Calculated properties

Crystal, Symmetry, Case, Method, Remark, Net magnetic moment [μB per atom], measured
TaVIr2O8, Immm, -, r2SCAN+rVV10, -, 0.04, -
B2BiFeO6, "R-3, No. 148", -, r²SCAN, not the ground state, 0.50, -
calcium cadmium copper oxide (Ca4CdCuO6), "C2/m, No. 12", -, TPSS, -, 0.08, -
intermetallic CaFe2Al3, "P4/mmm, No. 123", "[110], [001] shear strain component = +2.25%", HSE06, -, 0.85, -
L12 CrPt3, -, +0.75% isotropic strain within the (001) plane, HSE06, -, 0.74, "unstrained CrPt3 (Cu3Au type, Pm-3m): saturation moment per atom 0.545 μB (0 K, ordered state)"
gold manganese oxide (AuMnO2), "C2/m, No. 12", same cell size and shape as AgMnO2, r²SCAN, -, 1.00, -
L21 Co2FeGe, -, "uniaxial ε_[110] = +2.4%, ε⊥ = 0", LDA, -, 1.24, unstrained Co2FeGe (Fm-3m): net moment 1.44 μB/atom
InGeCrF6, P3, "+1.5% uniaxial strain along [11-20], other dimensions held", TPSSh, -, 0.33, -
manganese copper nitride (Mn3CuN), "P-4m2, No. 115", -, AM05, -, 0.00, -
iron cobalt germanide (Fe2CoGe), "P4/mmm, No. 123", +0.5% isotropic strain within the (100) plane, PBEsol, -, 1.27, "unstrained Fe2CoGe (F-43m): saturation moment per atom 1.35 μB (polycrystal, 5 K, SQUID magnetometry at 5 T)"
intermetallic Ni5In, "C2/m, No. 12", -, PBEsol, -, 0.18, -
intermetallic CoPt3, "Pm-3m, No. 221", -, r²SCAN, -, 0.77, saturation moment per atom 0.61 μB
zirconium cobalt nickel silicide (ZrCoNiSi2), "I-4m2, No. 119", +1% axial strain in the [001] direction, PBEsol, -, 0.03, -
full-Heusler Co2FeGa, -, -1.5% axial strain in the [111] direction, HSE06, -, 1.47, unstrained Co2FeGa (Fm-3m): saturation moment per atom 1.26 μB
strontium iron oxide (Sr2FeO3), "Immm, No. 71", -, HISS, -, 0.67, -
manganese rhodium boride (Mn2RhB2), "Cmmm, No. 65", "[010], [001] shear strain component = +4.5%", r²SCAN, -, 1.33, -
BaSr2NiO4, C2/c, -, HSE06, -, 0.25, -
barium cobalt oxide (Ba3CoO6), "C2/m, No. 12", -, optB86b-vdW, -, 0.30, -
intermetallic Sc3CoPt2, "P4/mmm, No. 123", -, r²SCAN, -, 0.14, -
In2CrN3, C2/m, -, HSE06, -, 0.00, -
AlMnS2ScSe2, "P1, No. 1", -, PBEsol, -, 0.71, -
iron cobalt aluminum carbide (FeCo2AlC), "P4/mmm, No. 123", -, WC, -, 0.21, -
D03 AlFe3, -, -, HSE06, -, 2.18, saturation moment per atom 1.3 μB
intermetallic Mn2FeGa, "F-43m, No. 216", "ε_biax = -3% in the (001) plane, all other strains zero", PBEsol+SOC, doubtful, 0.26, "unstrained Mn2FeGa (tetragonal Heusler (D0_22-type), I4/mmm): saturation moment per atom 0.1775 μB (5 K, magnetometry)"